Calculated properties

With PET-OMat-S (machine-learned potential), we obtain for PtBaTe (P6̄m2, no. 187) an E_form of -1.12 eV atom⁻¹.
Calculations on BaAu2Ga2 (I4/mmm) with DFT (PBEsol) (remark: without LO-TO splitting) yield a top zone-centre optical mode of 166 cm-1.
Calculations on Ca3PbO5 (P-43m) with r2SCAN meta-GGA yield an average electron effective mass of 0.38 m_e.
With r2SCAN meta-GGA, we obtain for Ga₅Al₃Si₄O₂₀ (P1, no. 1) an E_form of -2.71 eV atom⁻¹.
Calculations on Ba2ScFeO6 (Fm-3m) with LAK (remark: not the ground state) yield an average electron effective mass of 0.63 m_e.
Calculations on Zn₃Ba₂ (Immm, no. 71) with mBEEF (remark: doubtful: it includes the strain energy of another functional's geometry) yield an E_form of -0.22 eV atom⁻¹.
Calculations on Nb (Pm-3n) with HISS yield a DOS within ~0.4 eV of E_F of 0.880 states/eV per atom and a highest Γ-point phonon frequency of the simulation cell of 257.5 cm-1.
Calculations on In₃BP₄ (P4̄m2, no. 115) with GFN1-xTB (tight binding) yield a bulk modulus K of 81 GPa.
With PET-OMAD-S (machine-learned potential), we obtain for In2Ga3P4Sb (Cm) a VRH shear modulus G of 34.74 GPa, a VRH Young's modulus of 88.53 GPa, a highest Γ-point phonon frequency of the simulation cell of 354.8 cm-1, an enthalpy of mixing ΔH_mix from the Cm end members In₅P₄Sb and Ga₅P₄Sb of 9.096 meV/atom, a Poisson's ratio ν_H in the Hill approximation of 0.274 and a Vickers hardness H_V from an empirical formula of 5.246 GPa.
With r2SCAN meta-GGA, we obtain for TaScMg (I4mm, no. 107) an E_form of 0.11 eV atom⁻¹.
With rVV10, we obtain for ordered MgCl₁.₅Br₀.₅ (Pmm2, no. 25) an E_form of -1.92 eV atom⁻¹.
With r2SCAN meta-GGA, we obtain for VAg₃S₂Se₂ (Cmm2, no. 35) a wavenumber of the lowest-lying optical phonon at the Brillouin zone centre (negative if imaginary) of 33.51 cm-1.
With r2SCAN meta-GGA, we obtain for ordered Mg₀.₆Zn₀.₄Te (I4̄m2, no. 119) (+2.25% uniaxial strain along [001]) an average high-frequency dielectric constant of 5.977 and a direction-averaged n(0) of 2.445.
With r2SCAN meta-GGA, we obtain for InCuS₂ (R3m, no. 160) an atomic volume of 21.3 Å³/atom. In experiments on InCuS2 (I-42d), the volume is 21.04 Å³/atom (diffraction).
With MACE-MPA-0 (machine-learned potential), we obtain for CrVMoWC₂ (P4mm, no. 99) a wavenumber of the lowest-lying optical phonon at the Brillouin zone centre (negative if imaginary) of 103.3 cm-1.
With HSE06 hybrid DFT, we obtain for YRh2Ga3 (P6/mmm) a computed band gap E_g of 0.00 eV.
Calculations on VAu (P4/mmm) (on the lattice of VPt) with optB86b-vdW yield a DOS within ~0.2 eV of E_F of 1.258 states/eV per atom, a mean carrier speed at the Fermi energy of 3.428 10⁵ m/s, a direction-averaged ω_p of 6.000 eV, an unscreened plasma energy in the basal plane of 6.379 eV, a Drude plasma energy ħω_p along the c axis of 5.161 eV and a ρ_0λ averaged over transport directions of 5.663 10⁻¹⁶ Ω m².
Calculations on CuRu₄Ta₃ (Pmmm, no. 47) (+4.5% uniaxial strain along [001], other dimensions held) with HSE06 hybrid DFT yield a wavenumber of the lowest-lying optical phonon at the Brillouin zone centre (negative if imaginary) of 83.45 cm-1.
With r2SCAN meta-GGA, we obtain for K3TeO4Cl (P-43m) a wavenumber of the lowest-lying optical phonon at the Brillouin zone centre (negative if imaginary) of 76.53 cm-1.
With PET-OMAD-S (machine-learned potential), we obtain for TiCu2Al (Fm-3m) (+2% biaxial strain in the (110) plane, other dimensions held) a strain-induced change in total energy of 9.665 meV/atom and an average in-plane stress (tensile positive) of 5.584 GPa.
With HSE06 hybrid DFT, we obtain for ScGa4AlP6 (P3m1) a computed band gap E_g of 1.72 eV.
Calculations on Ba₂NF (R3̄m, no. 166) (+2.4% biaxial strain in the (0001) plane, other dimensions held) with vdW-DF2 yield a strain-induced change in total energy of 9.046 meV/atom and an average in-plane stress (tensile positive) of 2.571 GPa.
Calculations on Ag2HgSbTe4 (I-42m) with PET-OMAD-S (machine-learned potential) yield a VRH shear modulus G of 8.87 GPa, a VRH Young's modulus of 24.81 GPa, a C11 of 50.14 GPa, a C12 of 36.05 GPa, a C13 of 35.94 GPa and a C33 of 47.21 GPa.
Calculations on Ag₂CuCa₃ (P4/mmm, no. 123) with r2SCAN meta-GGA yield an E_form of -0.18 eV atom⁻¹.
With r2SCAN meta-GGA, we obtain for BeCd₃S₃Te (R3m, no. 160) a wavenumber of the lowest-lying optical phonon at the Brillouin zone centre (negative if imaginary) of 46.37 cm-1.
Calculations on TaHfSi₂CGe₃ (Cm, no. 8) with HSE06 hybrid DFT yield an E_form of 0.13 eV atom⁻¹.
With HSE06 hybrid DFT, we obtain for ordered In₀.₂₅Al₀.₇₅Sb (Cm, no. 8) a computed lowest direct bandgap of 1.618 eV.
Calculations on Al₄Cu₂RuIr (Cmm2, no. 35) with DFT (PBEsol) (remark: without LO-TO splitting) yield a top zone-centre optical mode of 498 cm-1.
With r²SCAN+rVV10, we obtain for GeAs₂S₄ (R3̄m, no. 166) a wavenumber of the lowest-lying optical phonon at the Brillouin zone centre (negative if imaginary) of -94.89 cm-1.
Calculations on TiSi₃C₄ (P4̄m2, no. 115) with PET-OMat-S (machine-learned potential) (remark: without LO-TO splitting) yield a top zone-centre optical mode of 835 cm-1.
Calculations on Sn₂AgNi₂Pd (Cmmm, no. 65) with r2SCAN meta-GGA (remark: without LO-TO splitting) yield a top zone-centre optical mode of 245 cm-1.
With DFT-LDA, we obtain for ZnIn₂MgF₆ (Fm3̄m, no. 225) a reciprocal of the direction-averaged inverse hole effective mass of 1.375 m_e.